LDA predicts that RTP (O₅PRbTi) has an energy of formation of -2.95 eV/atom.
When Na2S (Fm-3m) is measured, the formation enthalpy is -374.47 kJ/mol (298 K). PBE+D3 predicts that antifluorite Na₂S has an energy of formation of -1.15 eV/atom.
In experiments on Mg3Sb2 (P-3m1), the formation enthalpy is -300 kJ/mol (hexagonal, 298 K). vdW-DF2 predicts that Mg3Sb2 (P-3m1) has an energy of formation of -0.41 eV/atom.
vdW-DF2 gives C15 TaV2 (Fd-3m) an energy of formation of -0.10 eV/atom.
B3LYP predicts that monoclinic AsK₃Se₁₁Ta₂ (Cc, no. 9) (remark: it relaxed far from the starting structure) has an energy of formation of -0.85 eV/atom.
PBE0 predicts that orthorhombic Te₃Y (Cmcm, no. 63) has an energy of formation of -1.05 eV/atom.
In the lab, CHf (Fm-3m) shows a formation enthalpy of -230.3 kJ/mol (B1, 298 K). B3LYP gives rocksalt CHf (Fm3̄m, no. 225) an energy of formation of -0.99 eV/atom.
PBEsol predicts that Rb3Ta2AsS11 (Cc) has an energy of formation of -0.87 eV/atom.
r2SCAN gives monoclinic B₅CdK₃O₁₀ (P2₁/c, no. 14) an energy of formation of -2.41 eV/atom.
Experiment gives GeO2 (P42/mnm) a formation enthalpy of -580.1 kJ/mol, or -2.004 eV/atom (298.15 K). r2SCAN predicts that argutite (GeO₂) has an energy of formation of -1.82 eV/atom.
LAK gives orthorhombic CdCsDySe₃ (Cmcm, no. 63) an energy of formation of -1.56 eV/atom.
MS2 gives sphalerite-type CuF an energy of formation of -0.59 eV/atom.
vdW-DF-cx predicts that Ag2Nb(S2)(P2S6) (Pnma) has an energy of formation of -0.41 eV/atom.
LAK predicts that tetragonal Au₂Ti (I4/mmm, no. 139) has an energy of formation of -0.36 eV/atom.
When ILi (Fm-3m) is measured, the formation enthalpy is -271.1 kJ/mol, or -1.405 eV/atom (NaCl type, 298 K). RPBE gives NaCl-type ILi an energy of formation of -1.15 eV/atom.
SCAN predicts that CeRu4P12 (Im-3) has an energy of formation of -0.76 eV/atom.